DFT results

Task: estimate the DFT-HSE06 result for Ca4Pt3TiO12 (R-3).
Answer: computed band gap 3.25 eV

Q: What does r2SCAN+U give for the (11-20) surface of Li2ZnMo2O8 (R3) (on: cation)?
A: The adsorption energy E_ads of H2O on a surface metal or metalloid cation is -1.66 eV, the adsorption energy E_ads of NH3 on a surface metal or metalloid cation is -2.16 eV and the E_ads(H2O) − E_ads(NH3) on a metal or metalloid ion is 0.50 eV.

Q: What does G₀W₀@r2SCAN give for WP8O14 (R-3m) (start: r²SCAN)?
A: The lowest direct r2SCAN+G0W0 bandgap is 4.63 eV and the r2SCAN-based G0W0 direct–fundamental gap difference is 0.04 eV.

Task: estimate the HSEsol result for calcium orthostannate (Pbam).
Answer: computed E_g (direct) 4.67 eV, computed E_gap with SO coupling 4.58 eV, density 4.92 g/cm^3 and energy relative to competing phases -26 meV atom⁻¹
Measurements on it find a band gap of 5.05 eV.

Task: estimate the r2SCAN+rVV10 result for cinnabar-type mercury telluride(10-10).
Answer: surface energy γ 0.29 J m⁻²

Task: estimate the DFT-r2SCAN result for Ti5MnC6 (C2/m).
Answer: density 5.12 g/cm^3, energy relative to competing phases 61 meV atom⁻¹, E_coh 6.79 eV/atom and density of states at the Fermi level 0.12 per eV per atom

Task: estimate the DFT-r2SCAN result for Sc3TeS (P21/m).
Answer: magnetic moment per atom 0.00 μB per atom

Q: What does DFT-r2SCAN give for ScOs3Be2Al6(20-21) (P6/mmm)?
A: The surface energy γ is 1.74 J m⁻².

Task: estimate the r2SCAN+rVV10 result for chalcopyrite magnesium silicon arsenide(116) (I-42d).
Answer: surface energy γ 0.97 J m⁻²

Task: estimate the DFT-r2SCAN result for A15 Mo3Pt(110).
Answer: surface energy γ 2.98 J m⁻²

Task: estimate the GW (G₀W₀@r2SCAN) result for K2BeSiH6 (P3m1).
Answer: computed band gap 5.84 eV

Q: What does DFT-r2SCAN give for Bi8In3IrTa3AsO28(-112) (P1) (remark: may be polar)?
A: The surface energy γ is 0.83 J m⁻².

Q: What does r2SCAN+rVV10 give for GdBi17As6Te18 (P1) (remark: the magnetic order is undecided)?
A: The magnetic moment per atom is 0.17 μB per atom.

Task: estimate the r2SCAN+U result for orthorhombic manganese orthovanadate.
Answer: bulk modulus B_0 113 GPa
In the lab, Mn3V2O8 (Cmce) shows a bulk modulus of 116 GPa (high-pressure XRD to 12 GPa).

Q: What does G0W0 with spin-orbit coupling give for ordered Cd0.5Zn0.5Te (I-42d)?
A: The computed band gap is 1.83 eV.

Task: estimate the r2SCAN+rVV10 result for cubic SrTaO3(111).
Answer: workfunction 2.87 eV